Sr3Sc2Cu2O5Se2 [I4/mmm, #139] was studied in rVV10, where its computed widest gap near the Fermi level equals 1.434 eV and its computed gap between filled and empty levels equals 1.434 eV. In experiments on Sr3Sc2Cu2O5Se2 (I4/mmm), the band gap is 2.9 eV.
Tl substituting for K in K2LiGaF6 [Fm-3m, #225] (1 out of 6) was studied in MS0, where its computed widest gap near the Fermi level equals 5.491 eV and its computed gap between filled and empty levels equals 5.491 eV.